DFT results

Crystal & Space group & Case & Functional & Result & experimental value \\
\hline
delta-molybdenum mononitride & P6$_{3}$mc & +1.5% biaxial strain in the (0001) plane & DFT (LDA) & strain component in the direction normal to (0001) -0.929 % & - \\
NiCO3 & R-3c & +2% uniaxial strain along [11-20] & PET-OMat-S (machine-learned potential) & V/N 9 A^3/atom & unstrained NiCO3 (R-3c): volume = 8.98 Å³/atom (diffraction) \\
omega-titanium & - & +0.8% biaxial strain in the (11-20) plane & GFN1-xTB (tight binding) & strain energy per atom 1.991 meV atom⁻¹; average in-plane normal stress (+ tensile, − compressive) 1.787 GPa & - \\
InCuO & Aem2 & -1% uniaxial strain along [100] & DFT-PBE & V/N 18 A^3/atom & - \\